First-principles data

## NiGdO2 (space group P4/mmm)
DFT-LDA results
net magnetization: 1.74 μ_B/atom

## CoCdF5 (space group Immm), [010], [001] shear strain component = +1.2%
r²SCAN results
remark: doubtful: two programs disagree under PBEsol
net magnetization: 0.57 μ_B/atom

## Ni9Pd2Co (space group I4/mmm), 67% unlike-species pairs, I4/mmm ordering
BEEF-vdW results
net magnetization: 0.68 μ_B/atom

## Al4Ni2CoW (space group P4/mmm)
HSE results
net magnetization: 0.23 μ_B/atom

## Mn5Li7O12 (space group P2/m)
r²SCAN results
remark: doubtful: the run may have ended in a false, metastable or unconverged electronic or spin state
net magnetization: 0.70 μ_B/atom

## Sr2LaMn2O7 (space group I4mm), spins ferromagnetic
HSE results
net magnetization: 0.58 μ_B/atom

## TiCoCu (space group I4mm), +1.6% biaxial strain in the (001) plane
GGA-PBEsol results
net magnetization: 0.12 μ_B/atom

## AgNiI4 (space group C2)
GGA-PBEsol results
net magnetization: 0.00 μ_B/atom

## Ba2SrMnO6 (space group Fm-3m)
r²SCAN results
net magnetization: 0.10 μ_B/atom

## VSn3S2Se6 (space group P3m1)
N12 results
net magnetization: 0.09 μ_B/atom

## Ni3CoMn4 (space group Fmm2)
r²SCAN results
net magnetization: 0.00 μ_B/atom

## CoPd7Pt (space group Imm2), spins alternating (110) planes
MS-PBEl results
net magnetization: 0.00 μ_B/atom

## Na2NiPbO4 (space group P2/m)
DFT-LDA results
net magnetization: 0.25 μ_B/atom

## Pb2Ir3Co3Ca4 (space group R-3m), (0001) biaxial strain, ε_∥ = +3%, ε_⊥ = 0
r²SCAN results
net magnetization: 0.41 μ_B/atom

## MnS6F2 (space group C2/m), spins alternating (001) planes
DD-r2SCANH results
net magnetization: 0.00 μ_B/atom

## IrLiCsCl6 (space group P312)
GGA-PBEsol results
net magnetization: 0.11 μ_B/atom

## MnCo3Fe2Ni2 (space group P-4m2)
HSE results
remark: not the ground state
net magnetization: 2.02 μ_B/atom

## Co6TiTa (space group Pmm2), biaxially strained by +2% in the (001) plane
GGA-PBEsol results
net magnetization: 0.57 μ_B/atom

## ScNdSb (space group I4/mmm)
LDA (VWN) results
net magnetization: 1.55 μ_B/atom

## Fe4ZrSrGe4 (space group C2/m), ferromagnetic order
SCAN results
net magnetization: 0.91 μ_B/atom

## Sn2CoCu4S7 (space group C2)
mBEEF results
remark: not the ground state
net magnetization: 0.21 μ_B/atom

## TaMoCo4Al2 (space group P4/mmm), +1.5% biaxial strain in the (001) plane
GGA-PBEsol results
net magnetization: 0.55 μ_B/atom

## Fe2NbMg (space group Fm-3m)
AM05 results
net magnetization: 0.19 μ_B/atom

## Co3Fe (space group P-6m2)
r²SCAN results
net magnetization: 1.98 μ_B/atom

## Fe3Ge (space group Pm-3m), spins parallel
DFT-LDA results
net magnetization: 1.54 μ_B/atom
observed: Fe3Ge (cubic L1_2 (ε1), Pm-3m): saturation moment per atom = 1.65 μB (0 K)

## GaAlNp (space group P6/mmm)
TM results
remark: doubtful
net magnetization: 0.25 μ_B/atom

## Pb2Cu2Cr2TeS5 (space group Pm)
GGA-PBEsol results
net magnetization: 0.50 μ_B/atom

## Cu3BaO4 (space group Cmmm), ε_[001] = +1.5%, uniaxial
GGA-PBEsol results
remark: doubtful
net magnetization: 0.05 μ_B/atom

## TiNi (space group P31m)
TASK results
net magnetization: 0.17 μ_B/atom

## Co4SiGe (space group Pmn21), on the lattice of Ru4SiGe
DFT-LDA results
net magnetization: 0.56 μ_B/atom

## Ni5Mn (space group P-62m)
r²SCAN results
net magnetization: 1.15 μ_B/atom

## PuSb (space group P63/mmc)
TM results
net magnetization: 2.50 μ_B/atom
observed: PuSb (Fm-3m): saturation moment per atom = 0.335 μB (magnetization along the easy [100] axis)